Q: What does DFT (PBEsol) give for CaCu3AuAl8 [C2/m]?
A: The formation energy is -0.30 eV/atom.

Q: What does DFT (PBEsol) give for the point defect v_Cu^0 in Sr3Sc2Cu2O5Se2 [#139] (28-atom supercell)?
A: The theoretical widest gap near the Fermi level is 2.044 eV and the theoretical gap between filled and empty levels is 0.000 eV.
As measured, undoped Sr3Sc2Cu2O5Se2 (I4/mmm) has a band gap of 2.9 eV.

Task: estimate the HSE06 hybrid DFT result for the (010) surface of Fe5Ni [#12] (d_slab = 10.9 Å) (remark: not the ground state; doubtful: it includes the strain energy of another functional's geometry).
Answer: surface energy 0.77 J/m2

Task: estimate the SevenNet-l3i5 (machine-learned potential) result for Y5PtS4 [#139].
Answer: elastic constant C44 15.66 GPa, Poisson's ratio (Hill average) 0.354, longitudinal speed of sound in a polycrystal 4.726 km/s, transverse speed of sound in a polycrystal 2.248 km/s and elastic Debye temperature 268.8 K

Q: What does DFT-LDA give for the (110) surface of antifluorite Mg2Ge [Fm-3m] (11.2 Å film)?
A: The surface energy is 0.92 J/m2.

Task: estimate the rev-vdW-DF2 result for the point defect v_Te^0 (site 6 of 7) in ordered Cd0.875Zn0.125Se0.125Te0.875 [#160] (vs. pure elements, 48 atoms/cell) (remark: doubtful: it includes the strain energy of another functional's geometry).
Answer: formation energy 2.13 eV

Q: What does rev-vdW-DF2 give for ordered ScP0.5Sb0.5 [#12]?
A: The density of states within about 0.4 eV of the Fermi level is 0.294 states/eV per atom.

Task: estimate the rVV10 result for the point defect Ge_S^0 (site 5 of 7) in GeBi4S7 [#8] (vs. pure elements, 36 atoms/cell).
Answer: formation energy 2.42 eV

Q: What does DFT (PBEsol) give for TiCuAl [#187]?
A: The elastic constant C13 is 81.06 GPa, the elastic constant C33 is 191.9 GPa, the elastic constant C44 is 80.70 GPa, the Poisson's ratio (Hill average) is 0.253, the longitudinal speed of sound in a polycrystal is 6.649 km/s and the transverse speed of sound in a polycrystal is 3.822 km/s.

Q: What does HSE06 hybrid DFT give for the point defect v_Al^0 (site 2 of 3) in Sr2Pt3AgAl4 [#115] (30-atom supercell)?
A: The density of states within about 0.4 eV of the Fermi level is 0.421 states/eV per atom.

Q: What does DFT (PBEsol) give for a film with its surfaces parallel to the (10-11) planes of Pt2PdIn4 (film thickness ~7 Å, plane indexed on the ordered lattice)?
A: The work function is 4.27 eV.

Q: What does DFT (PBEsol) give for orthorhombic MgGeN2 [#33]?
A: The volume is 11.8 Å³/atom.

Task: estimate the HSE06 hybrid DFT result for MgSc4C2S [#187].
Answer: density of states within about 0.2 eV of the Fermi level 0.356 states/eV per atom

Task: estimate the r2SCAN meta-GGA result for Mg4GaSn5 [#123].
Answer: lattice constant a 3.336 Å, lattice constant c 21.05 Å, density 5.393 g/cm³, mean distance to the nearest neighbour 3.157 Å and shortest distance between two atoms 3.150 Å

Task: estimate the DFT (PBEsol) result for the point defect Ge_In (site 2 of 2) in IrIn8O8 [#139] (1 in every 16 substituted).
Answer: density of states within about 0.4 eV of the Fermi level 0.264 states/eV per atom, net spin moment of the cell 0.000 μB and largest spin moment on one atom 0.000 μB

Q: What does HISS give for the (100) surface of FrLiMgTe2 [#119] (d_slab = 11.5 Å) (remark: doubtful: the cells may differ in a second way, such as a distortion that only some of them made, so their differences needn't come from the stated change)?
A: The ionization energy is 5.11 eV.